Simulation summary

aluminium monoselenide, atomically thin sheet, in-plane εxx = εyy = -2% by GLLB-SC → calculated Eg (direct) 4.243 eV
CsPH [P1] by BEEF-vdW → calculated Eg (direct) 1.852 eV
Zn3HgSe3Te [Imm2] by r²SCAN → calculated Eg (direct) 0.504 eV
LaSO [Cmce], +3.6% shear strain between [100] and [001] by B3PW91 → calculated Eg (direct) 3.602 eV, ΔE vs. the undeformed cell 2.349 meV/atom, shear component of the stress tensor 1.064 GPa
RbYO2 (rubidium yttrium oxide) [R-3m] by HSE06@PBE → calculated Eg (direct) 5.495 eV
CsScHgF6 (cesium scandium mercury fluoride) [P312] by HSE → calculated Eg (direct) 5.401 eV
FePSe [P21/c] by HSE → calculated Eg (direct) 1.383 eV, harmonic average of the effective mass of holes over crystal directions 1.255 m0
Hg8Te3Se5 [Cm] by HSE → calculated Eg (direct) 0.431 eV, harmonic average of the effective mass of holes over crystal directions 0.229 m0
Y2CuAgSe4 (yttrium copper silver selenide) [Pm], +1.2% equibiaxial strain in (001) by HSE → calculated Eg (direct) 2.356 eV
Ba3PbO4 [Cmmm] by HSE → calculated Eg (direct) 3.320 eV, harmonic average of the effective mass of holes over crystal directions 0.692 m0
lithium metatantalate [R-3c] by HSE → calculated Eg (direct) 4.891 eV, harmonic average of the effective mass of holes over crystal directions 1.621 m0 [lab value: LiTaO3 (R3c): smallest direct gap = 4.9 eV (298 K)]
La3LuSc2O9 (lanthanum lutetium scandium oxide) [P3m1], -3% equibiaxial strain in (0001) by SCAN → calculated Eg (direct) 3.397 eV
beta-MnO2 [P42/mnm], -0.75% biaxial strain in the (001) plane by HISS → calculated Eg (direct) 2.627 eV, maximum site-projected spin moment 2.565 Bohr magnetons [lab value: unstrained MnO2 (P42/mnm): ordered moment = 2.34 μB (for Mn); unstrained MnO2 (pyrolusite, P42/mnm): band gap = 0.25 eV]
stannite HgCu2GeS4, -2% equibiaxial strain in (100) by HSE12+SOC → calculated Eg (direct) 1.558 eV, ΔE vs. the undeformed cell 4.208 meV/atom, mean in-plane stress (negative in compression) -1.691 GPa [lab value: unstrained HgCu2GeS4 (high-temperature orthorhombic, Pmn21): band gap = 1.6 eV]
mercuric selenide [P3221], uniaxial strain ε = +0.8% along [1-100] by DD-r2SCANH → calculated Eg (direct) 2.176 eV [lab value: unstrained HgSe (F-43m): band gap = 0.0 eV (zero-gap material)]
N [Immm] by rev-vdW-DF2 → calculated Eg (direct) 7.301 eV [lab value: N2 (Pa-3): optical gap = 8.5 eV (film, 6 K, VUV absorption)]